First-principles data

| formula | space group | system | experiment | functional | remark | result |
|---|---|---|---|---|---|---|
| CrCuOS | Pm | - | - | PBE | doubtful | harmonic mean of the directional hole effective masses 1.790 m_e |
| Nb3TaAs2P2 | Cm | - | - | revPBE | - | average DOS within approximately ±0.2 eV of the Fermi level 0.170 states/eV per atom |
| TaVCN | P3m1 | - | - | SCAN | - | calculated bandgap 0.00 eV |
| SnGeBi4Te8 | - | atomically thin sheet, +3% in-plane uniaxial strain perpendicular to the shortest lattice vector | - | rev-vdW-DF2 | - | calculated smallest valence-to-conduction band gap at the same k-point 0.883 eV |
| ordered Ge0.5Si0.5O2 | F-43m | - | - | PBEsol | - | volume per atom 18.8 A^3/atom |
| ordered Hf0.25Ti0.75O2 | Immm | - | - | PBEsol | - | ΔEf -3.19 eV/atom |
| FeV4S8 | F-43m | - | - | SCAN | doubtful: it includes the strain energy of another functional's geometry | ΔEf -1.04 eV/atom |
| Pd3Rb2Se4 | Fddd | uniaxial strain ∥ [010]: -0.5% | - | r²SCAN | - | volume per atom 27.4 A^3/atom |
| Nb4ZrN5 | I4/mmm | - | - | PET-OMat-S (machine-learned potential) | - | ΔEf -1.14 eV/atom |
| Sn3GeSi | R3m | - | - | vdW-DF-cx | - | volume per atom 30.0 A^3/atom |
| Ta2HfSi6 | C222 | - | - | PET-OMAD-S (machine-learned potential) | - | volume per atom 14.8 A^3/atom |
| VTiN2 | P-3m1 | - | - | PBEsol | - | average vF 2.600 10⁵ m/s; spin polarisation of the electronic states near the Fermi level 1.88 %; largest on-site spin moment 0.178 Bohr magnetons |
| CoRu | P3m1 | - | - | PBEsol | - | magnetic moment 0.65 μ_B/atom |
| L10 PtNi | P4/mmm | - | - | EAM (force field) | - | volume per atom 12.6 A^3/atom |
| Hf2GeSiO8 | I-4m2 | - | - | PBEsol | - | compression modulus 220 GPa |
| HfZrO4 | Cmmm | +3% uniaxial strain along [100] | - | PBEsol | - | elastic strain energy 12.60 meV per atom; stress along the uniaxial loading direction (positive for tension) 10.84 GPa |
| ScTaO4 (scandium tantalate) | I-4m2 | - | - | r²SCAN | - | me* 0.51 m_e |
| MgScS2I | I-4m2 | - | - | LDA | - | me* 0.89 m_e |
| RuRhCo2 | P4/mmm | - | - | PW91 | - | average DOS within approximately ±0.2 eV of the Fermi level 1.339 states/eV per atom; average vF 3.678 10⁵ m/s; spin polarisation of the electronic states near the Fermi level -5.03 %; largest on-site spin moment 0.943 Bohr magnetons |
| stishovite (silica) | P4_2/mnm | - | C33 = 776 GPa (stishovite (rutile structure), 298 K), C44 = 252 GPa (stishovite (rutile structure), 298 K), Poisson's ratio = 0.204 (ultrasonic sound velocities), longitudinal speed of sound = 11.771 km/s (stishovite, single crystal, 298 K, Hill average from single-crystal constants, Brillouin scattering), transverse speed of sound = 7.36 km/s (stishovite, 298 K, isotropic average from elastic moduli), Debye temperature = 1152 K (stishovite, 298 K) | LDA | - | C33 741.9 GPa; C44 251.9 GPa; isotropic Poisson ratio (VRH) 0.215; longitudinal wave speed cL in a polycrystal 11.86 km s⁻¹; transverse elastic wave velocity in the polycrystal 7.144 km s⁻¹; θD from the mean sound velocity 1190 K |
| zincblende boron nitride | - | - | volume = 5.91 Å³/atom (diffraction) | PBE | - | volume per atom 6.0 A^3/atom |
| antiperovskite Sc3InC | Pm-3m | - | - | PBEsol | doubtful | average DOS within approximately ±0.2 eV of the Fermi level 0.154 states/eV per atom |
| AuLuSSe | I4_1md | - | - | r²SCAN | - | ΔEf -1.20 eV/atom |
| CdPbF4 | P4/mmm | uniaxial strain ∥ [110]: -1.5% | - | PBE | - | volume per atom 15.6 A^3/atom |
| GaIn2As2Sb | Cm | - | - | rSCAN | doubtful: it includes the strain energy of another functional's geometry | ΔEf -0.32 eV/atom |
| Ni6Ge2P | P-62m | under an applied pressure of 4 GPa | - | r²SCAN | - | average DOS within approximately ±0.2 eV of the Fermi level 0.212 states/eV per atom |
| BiSbS3 | Immm | - | - | MACE-MPA-0 (machine-learned potential) | - | volume per atom 24.6 A^3/atom |
| VTaBe2C2 | P-6m2 | -0.75% biaxial strain parallel to (10-10) | - | PBE | - | average DOS within approximately ±0.2 eV of the Fermi level 0.477 states/eV per atom; elastic strain energy 1.518 meV per atom; half-trace of the in-plane stress tensor (compression negative) -3.695 GPa |
| ZnI2O6 | P2_1 | -1.5% biaxial strain parallel to (001) | - | r²SCAN | - | volume per atom 14.5 A^3/atom |
| Cd2I3Cl | R-3m | - | - | vdW-DF-cx | doubtful | harmonic mean of the directional hole effective masses 0.797 m_e |
| SnGeSi2O8 | Cmm2 | -3% biaxial strain in the (001) plane, other dimensions held | - | r²SCAN | - | me* 0.37 m_e |
| β-tin nitride | P6_3/m | - | - | PBEsol+D3(BJ) | doubtful: it includes the strain energy of another functional's geometry | ΔEf 0.13 eV/atom |